DFT results

* PtGeTe [Pmn21]: HISS+SOC density of states N(E) averaged over approximately EF ± 0.2 eV 0.055 states/eV per atom
* Lu2SiO5 [I41/amd]: mBEEF calculated Eg 3.99 eV; vs observed: Lu2SiO5 (C2/c): optical gap = 6.6 eV (8 K)
* SiH3I [Pmn21], on the lattice of SiH3Br: HSE06+D3 (remark: without LO-TO splitting) highest phonon wavenumber at q = 0 (without LO–TO splitting) 2272 cm⁻¹
* Al₄BAs₃P₂ [R3m]: N12 CBM effective mass 0.13 m_e
* ZnO [P63mc], +0.5% biaxial strain in the (11-20) plane: DFT-PBEsol (remark: without LO-TO splitting) highest phonon wavenumber at q = 0 (without LO–TO splitting) 539 cm⁻¹
* BaRhIrSn2 [I-4m2]: DFT-HSE06 density of states N(E) averaged over approximately EF ± 0.2 eV 0.259 states/eV per atom
* Pt2Pd2Zn [Immm]: PET-OMat-S (machine-learned potential) cell volume per atom 15.1 Å3/atom
* Ni3InSi2 [P6/mmm]: DFT-HSE06 calculated Eg 0.00 eV
* CuAuIn₄ [P4/mmm]: DFT-HSE06 cell volume per atom 22.5 Å3/atom
* CsRbGeBr₃Cl [I4mm]: DFT-HSE06 calculated Eg 1.80 eV
* K₂Ca₂BiAs [P4mm]: DD-r²SCANH calculated Eg^dir 2.250 eV
* CdSiF₆ [Fm3̄m], external pressure of 16 GPa: DFT (LDA) mean electronic dielectric constant ε∞ 2.014, long-wavelength refractive index n∞ averaged over polarisation directions 1.419, double refraction (ne − no) 0.000